Computed values

Within GGA-PBE, westerveldite (FeAs) (under 20 GPa pressure) is found to have a maximum spin magnetic moment on a single atom of 0.782 μ_B. As measured, FeAs (orthorhombic MnP-type, Pnma) at ambient pressure has an ordered moment of 0.5 μB (powder, for Fe, 12 K, neutron diffraction).
Within r²SCAN, Mn2Sn4O9F2 (space group C2/m) is found to have a maximum spin magnetic moment on a single atom of 4.600 μ_B.
Within GGA-PBE, MnTe (space group Cmc2_1) is found to have a maximum spin magnetic moment on a single atom of 4.686 μ_B. As measured, MnTe (P63/mmc) has an ordered moment of 4.35 μB (single crystal, for Mn, single-crystal neutron diffraction at 90 K).
Within revPBE, AuCrS2 (space group R3m) is found to have a maximum spin magnetic moment on a single atom of 2.708 μ_B.
Within PBE+U, Ag2CdV2O7 (space group P-42_1m) is found to have a maximum spin magnetic moment on a single atom of 0.000 μ_B.
Within WC, NaMnF3 (space group Pm-3m) is found to have a maximum spin magnetic moment on a single atom of 4.257 μ_B.
Within PBE+U, CdCo2GeO5 (space group P4/nmm) is found to have a maximum spin magnetic moment on a single atom of 2.730 μ_B.
MnCdTe2 (space group R3m) was studied in GGA-PBEsol (remark: not the ground state), where its maximum spin magnetic moment on a single atom equals 4.260 μ_B.
SrMnC2O6 (space group R-3m) was studied in PBE+U, where its maximum spin magnetic moment on a single atom equals 4.630 μ_B.
CdCrGeO5 (space group C2/c) was studied in r²SCAN, where its maximum spin magnetic moment on a single atom equals 2.190 μ_B.
ordered MnS0.5Se0.5 (space group R-3m) ((0001) biaxial strain, ε = +3%) was studied in GGA-PBEsol, where its maximum spin magnetic moment on a single atom equals 3.959 μ_B, its strain energy equals 11.38 meV atom⁻¹ and its average in-plane stress (σ_xx + σ_yy)/2 (tensile > 0) equals 3.756 GPa.
NiCrO4 (space group Cmcm) ((001) biaxial strain, ε = +0.8%) was studied in LDA, where its maximum spin magnetic moment on a single atom equals 1.022 μ_B, its strain energy equals 0.779 meV atom⁻¹ and its average in-plane stress (σ_xx + σ_yy)/2 (tensile > 0) equals 1.823 GPa.